Calculated properties

formula, space group, method, volume [Å³ per atom], lab value
C7H9ClN4O4S, P-1, r2SCAN+rVV10, 10.1, -
PtNi2Ge, Cmcm, r²SCAN, 12.9, -
VW3P6O24, P1, r2SCAN+U, 13.7, -
ZnCuTiMg, F-43m, r²SCAN, 15.1, -
L1₁-ordered CuPt, -, r²SCAN, 13.6, -
IrRhHfY, F-43m, r²SCAN, 18.5, -
Ag2BaF8, I-4, r²SCAN, 15.6, -
HgCs3Br6, Cmc2_1, r2SCAN+rVV10, 40.9, -
ordered Rb0.5K0.5SnSb, P3m1, r2SCAN+rVV10, 37.0, -
BiYO3, C2/m, r²SCAN, 16.2, -
HfB4H16, P-43m, r2SCAN+rVV10, 9.0, -
Rb2NpW3O12, R-3m, r2SCAN+U, 16.3, -
ordered KSbTe1.5S0.5, P1, r2SCAN+rVV10, 35.5, -
ZnAgLaAs2, P3m1, r²SCAN, 22.8, -
C10H13Cl3CoN4, Cc, r2SCAN+rVV10, 10.8, -
Ac2MgNpS6, P21/c, r2SCAN+rVV10, 24.9, -
Cr2CeSi2C, P4/mmm, r²SCAN, 14.3, volume 14.20 Å³/atom (diffraction)
YTb3Na4Se8, R-3m, r2SCAN+rVV10, 25.2, -
Al7Zn3, C2/m, r²SCAN, 15.6, -
Li12Na3FrGe4O16, I4/m, r²SCAN, 11.3, -
Al8Fe4Hf, I4/mmm, r²SCAN, 14.0, -
GaCoV, P-62m, r²SCAN, 12.3, -
BeKCsH4, Cmcm, r²SCAN, 18.6, -
GaZnKF6, Imma, r²SCAN, 14.8, -